First-principles data

According to PET-MAD-S 1.6+D3(BJ) (machine-learned potential), trigonal HfSSe (P3m1, #156) (P3m1-type order, 25% pairs of dissimilar atoms) has a cell volume per atom of 24 Å³ per atom.
According to WC, monoclinic Au9InSn2 (P2, #3) (remark: doubtful: it includes the strain energy of another functional's geometry) has a heat of formation of -0.1 eV atom⁻¹.
At the DFT-r2SCAN level, trigonal CSi3 (P3m1, #156) shows a heat of formation of 0.3 eV atom⁻¹.
According to PET-OMat-S (machine-learned potential), B19 MoIr (Pmma, #51) has a cell volume per atom of 15 Å³ per atom. Experimentally, MoIr (Pmma) has a volume of 14.64 Å³/atom (diffraction).
According to PBE+D3(BJ), trigonal ZrSe2 (P-3m1, #164) (remark: without LO-TO splitting) has a highest phonon wavenumber at q = 0 (without LO–TO splitting) of 250 cm^-1.
At the DFT-PBEsol level, monoclinic Ga5BP6 (Cm, #8) shows a computed band-gap energy of 1.1 eV.
According to PET-OMat-S (machine-learned potential), cubic double perovskite Sr2ZnMoO6 (external pressure of 4.5 GPa) has a cell volume per atom of 12 Å³ per atom. In the lab, Sr2ZnMoO6 (I4/m) at ambient pressure shows a volume of 12.46 Å³/atom (diffraction).
According to LAK, 2H-BaMnO3 (P63/mmc, #194) (AFM, alternating (0001) planes) has a magnetization M of 0.0 μB/atom.
According to DFT-PBEsol, cubic RuTi (Pm-3m, #221) (same cell size and shape as RuAl) has a density of states within about 0.2 eV of the Fermi energy of 0.253 states/eV per atom and a mean magnitude of the group velocity on the Fermi surface of 7.899 10⁵ m/s.
According to DFT-PBE, CsCl-type LiMg (external pressure of 1.5 GPa) has an a-axis lattice constant of 3.373 Å, a mass per unit volume of 1.353 g/cc, a ⟨dNN⟩ of 2.921 Å, a shortest Mg–X distance (X in the first shell) of 2.921 Å, a maximum first-shell bond length around magnesium of 2.921 Å and a ΔV/V0 of -5.143 %.
At the revPBE level, rhombohedral AuVO2 (R-3m, #166) (remark: doubtful: it includes the strain energy of another functional's geometry) shows a heat of formation of -1.5 eV atom⁻¹.
At the DFT-r2SCAN level, tetragonal Pt2Ru3 (I4/mmm, #139) shows a density of states within about 0.2 eV of the Fermi energy of 1.091 states/eV per atom.
According to DFT-r2SCAN, orthorhombic Ru4IrCu3Al6 (Amm2, #38) (biaxial ε∥ = +0.5%, (001) plane) has an a-axis lattice constant of 3.029 Å, a b-axis lattice constant of 4.145 Å, a c of 29.46 Å, a mass per unit volume of 8.521 g/cc, a ⟨dNN⟩ of 2.528 Å and a shortest Al–X distance (X in the first shell) of 2.442 Å.
According to GFN1-xTB (tight binding), trigonal Nb4S3Se5 (P3m1, #156) (biaxially strained by +3% in the (0001) plane, cell otherwise fixed) (remark: doubtful: the average over energy may be far from the value at the Fermi level itself, and can even change the other way) has a density of states within about 0.4 eV of the Fermi energy of 1.065 states/eV per atom.
According to DFT-PBEsol, D022 VPt3 (I4/mmm, #139) (-2% [110] uniaxial strain) has a mean lateral strain ε_lat of 0.568 %.
According to SevenNet-0 (machine-learned potential), tetragonal FeCo2Pd (P4mm, #99) has a cell volume per atom of 12 Å³ per atom.